[r2SCAN+rVV10] triclinic ordered In₀.₁₂₅Ga₀.₇₅Al₀.₁₂₅Sb (P1, No. 1), neutral Ga-site vacancy (site 1 of 6), 32-atom supercell, referenced to the pure elements (remark: doubtful: it includes the strain energy of another functional's geometry): energy of formation = 2.30 eV
[SevenNet-l3i5 (machine-learned potential)] strontium hydride iodide, I-site S in a sheet, sublattice concentration 1/8: substitutional energy = 0.64 eV
[PET-OMat-S+D3(BJ) (machine-learned potential)] epsilon-diindium trisulfide, In-site Cu, sublattice concentration 1/12: substitutional energy = 2.47 eV
[HSE] monoclinic Rb₂MgZn₂Se₄(010) surface (C2/m, No. 12), 8.0 Å thick: calculated direct band gap = 2.322 eV
[r²SCAN] orthorhombic Ti₃AuN (Cmcm, No. 63), N-site C, sublattice concentration 1/6: electronic density of states near the Fermi level (within about 0.4 eV) = 0.704 states/eV per atom
[r²SCAN] tetragonal barium hydride chloride (P4/nmm, No. 129): average volume per atom = 23.3 Å^3/atom [expt.: volume 23.29 Å³/atom (diffraction)]
[HSEsol] orthorhombic Au₂Ag₃ (Fdd2, No. 43): electronic density of states near the Fermi level (within about 0.2 eV) = 0.239 states/eV per atom
[HSE] cubic Cr₄CuTe₈ (F4̄3m, No. 216): electronic density of states near the Fermi level (within about 0.4 eV) = 0.289 states/eV per atom, spin polarization around the Fermi energy = 3.21 %, largest local magnetic moment (spin contribution) = 3.339 Bohr magnetons
[HSE] orthorhombic TiIrGe(001) surface (Pnma, No. 62), 14.7 Å thick: calculated band-gap energy = 0.00 eV [expt.: bulk TiIrGe (Pnma): band gap 0 eV (a metal, no gap)]
[r²SCAN] AuCoO2 (P63/mmc), neutral Co-on-Au antisite, 32-atom cell: total spin magnetic moment of the cell = 2 Bohr magnetons
[AM05] MgTiPd (P4/nmm), neutral Mg vacancy, 54-atom cell, from the pure elements (remark: doubtful: it includes the strain energy of another functional's geometry): energy of formation = 1.67 eV
[r2SCAN+rVV10] monoclinic In₂SSe₂ (C2/m, No. 12), 2D form, layer count 2: harmonic average of the effective mass of holes over crystal directions = 0.332 m₀
[r²SCAN] tetragonal SrCoRuGe₂ (I4̄m2, No. 119), neutral Co-site vacancy, periodic cell with 25 atoms: electronic density of states near the Fermi level (within about 0.4 eV) = 0.528 states/eV per atom
[HSE] MgAuAg3 (Cmcm), (001) surface, 8.1 Å film: calculated band-gap energy = 0.00 eV
[GGA-PBEsol] tetragonal ordered MgHf₀.₇₅Zr₀.₂₅Ni₂ (I4/mmm, No. 139): electronic density of states near the Fermi level (within about 0.4 eV) = 0.714 states/eV per atom, energy relative to the composition-weighted average of MgZrNi₂ and MgHfNi₂ in their P4/mmm forms = 0.419 meV per atom
[r²SCAN] hexagonal CoSn₈(101̄0) surface (P6̄2m, No. 189), 20.8 Å thick: electronic density of states near the Fermi level (within about 0.2 eV) = 0.510 states/eV per atom
[GGA-PBEsol] LaOBr (P4/nmm), (101) surface, 14.3 Å film: calculated direct band gap = 3.245 eV [expt.: bulk LaOBr (P4/nmm): band gap 5.35 eV (powder, diffuse reflectance)]
[r²SCAN] tetragonal Sr₂Au₄ZnGe₃ (P4̄m2, No. 115), neutral Ge self-interstitial, 30-atom supercell, referenced to the pure elements: energy of formation = 2.09 eV
[HSE] monoclinic InGa₄AlSb₆ (Cm, No. 8): calculated largest Eg near the Fermi energy = 0.857 eV, calculated E_gap (HOMO-LUMO) = 0.857 eV
[r2SCAN+SOC] tetragonal WRh₂ (I4₁/amd, No. 141) (remark: doubtful: it includes the strain energy of another functional's geometry): ΔHf = -0.17 eV/atom
[GGA-PBEsol] hexagonal MnNi₅ (P6̄2m, No. 189): bulk modulus = 201 GPa
[PET-OMat-S (machine-learned potential)] tetragonal Pb₂CdS₂Se (I4/mmm, No. 139): Hill shear modulus = 24.27 GPa, E_Hill = 63.26 GPa, elastic constant C11 = 85.74 GPa, elastic constant C12 = 46.74 GPa, elastic constant C13 = 26.93 GPa, elastic constant C33 = 109.9 GPa
[r²SCAN] TaNbSi3C5 (P3m1): cell parameter a = 3.186 Å, c-axis lattice parameter = 13.56 Å
[BLYP] trigonal BaIrSbO₆(112̄0) surface (P312, No. 149), 10.6 Å thick: ionization energy = 4.91 eV